DFT results

* B1 cesium fluoride, on the r2SCAN structure: CAM-B3LYP calculated energy band gap 10.3 eV; vs experimental value: band gap = 10.0 eV
* BiKSe2 (R-3m): r²SCAN0 calculated energy band gap 2.5 eV; vs experimental value: band gap = 1.09 eV (powder, diffuse reflectance)
* zinc-blende indium(III) phosphide: revTPSS calculated energy band gap 0.7 eV; vs experimental value: band gap = 1.35 eV (300 K)
* Ba3MgTa2O9 (barium magnesium tantalate) (P-3m1), on the r2SCAN structure: DFT-HSE06 calculated energy band gap 4.9 eV
* frohbergite (iron ditelluride), on the r2SCAN structure: LC-ωPBE calculated energy band gap 5.3 eV; vs experimental value: band gap = 0.92 eV (thermal gap)
* Ti4O7 (tetratitanium heptoxide) (P-1): vdW-DF2 calculated energy band gap 0.0 eV; vs experimental value: Ti4O7 (phase not stated): optical gap = 0.25 eV (low-temperature phase, approximate, optical absorption onset)
* α-germanium monoselenide (Pnma), on the r2SCAN+rVV10 structure: G₀W₀@r²SCAN calculated energy band gap 1.5 eV; vs experimental value: band gap = 1.2 eV (optical)
* Sb5O7I (P21/c), on the r2SCAN+rVV10 structure: DD-RSH-CAM with spin-orbit coupling calculated energy band gap 4.0 eV; vs experimental value: optical gap = 3.3 eV (2MC, single crystal, 298 K, optical absorption edge)
* Sr(OH)2 (strontium hydroxide) (Pnma): r²SCANh calculated energy band gap 5.7 eV
* marcasite-type RuSb2 (Pnnm), on the r2SCAN structure: HSE06 with spin-orbit coupling calculated energy band gap 0.5 eV; vs experimental value: band gap = 0.29 eV (marcasite, single crystal, electrical resistivity)
* CuBa2TeO6 (C2/m), on the r2SCAN structure: CAM-B3LYP calculated energy band gap 6.6 eV
* CdSmCsSe3 (Cmcm), on the r2SCAN+rVV10 structure: r²SCANh (remark: 4f levels left out) calculated energy band gap 3.1 eV; vs experimental value: band gap = 2.45 eV (single crystal, (001) face)
* ZnTm2S4 (Pnma), on the r2SCAN structure: an optimally tuned hybrid (remark: 4f levels left out) calculated energy band gap 4.0 eV; vs experimental value: band gap = 3.6 eV (olivine type)
* Bi2Ga4O9 (Pbam): B3LYP calculated energy band gap 4.7 eV; vs experimental value: band gap = 2.75 eV (powder)
* InBiBa2S5 (Cmc21), on the r2SCAN+rVV10 structure: PBEsol-1/2 calculated energy band gap 2.4 eV; vs experimental value: band gap = 1.55 eV (UV-vis-NIR optical absorption)
* V4AlS8 (F-43m): PBE+D3 calculated energy band gap 0.0 eV
* rynersonite (calcium metatantalate): revPBE+D3 calculated energy band gap 3.7 eV; vs experimental value: CaTa2O6 (phase not stated): band gap = 4.0 eV
* MnGeP2 (manganese germanium diphosphide) (I-42d), on the r2SCAN structure: G₀W₀@r²SCAN+U calculated energy band gap 1.9 eV
* Cd3Cs2Te4 (Ibam): r²SCAN+D4 calculated energy band gap 2.2 eV; vs experimental value: band gap = 2.45 eV (direct)
* NaSb (P21/c): vdW-DF3-opt2 calculated energy band gap 0.4 eV; vs experimental value: band gap = 0.82 eV
* monazite-type strontium selenate, on the r2SCAN structure: PBE0 calculated energy band gap 6.7 eV
* chalcopyrite copper gallium telluride (I-42d): LAK calculated energy band gap 0.6 eV; vs experimental value: band gap = 1.2 eV
* La2O2Te (lanthanum oxytelluride) (I4/mmm), on the r2SCAN structure: HISS calculated energy band gap 3.0 eV
* AgAlTe2 (silver aluminium telluride) (I-42d): optB88-vdW calculated energy band gap 1.0 eV; vs experimental value: band gap = 2.35 eV
* CeVO4 (I41/amd): RPBE calculated energy band gap 0.0 eV; vs experimental value: band gap = 1.8 eV (powder, diffuse reflectance)
* vacancy-ordered double perovskite cesium hexaiodostannate, on the r2SCAN+rVV10 structure: HISS calculated energy band gap 1.0 eV
* Mo3Zn2O8 (P63mc), on the r2SCAN+U structure: DD-RSH-CAM with spin-orbit coupling calculated energy band gap 3.4 eV; vs experimental value: band gap = 1.75 eV (polar hexagonal A2Mo3O8 (kamiokite type), single crystal, optical transmittance)
* InNaTe2 (I4/mcm): r²SCAN0 calculated energy band gap 2.3 eV
* α-beryllia: PBE0 calculated energy band gap 10.4 eV; vs experimental value: band gap = 10.6 eV
* W2BiSmO9 (Pnma), on the r2SCAN structure: G₀W₀@r²SCAN (remark: 4f levels left out) calculated energy band gap 4.8 eV
* rock-salt dysprosium arsenide: r²SCANh (remark: 4f levels left out) calculated energy band gap 0.0 eV
* cubic cadmium(II) fluoride: BLYP calculated energy band gap 2.8 eV; vs experimental value: band gap = 8.0 eV (cubic fluorite)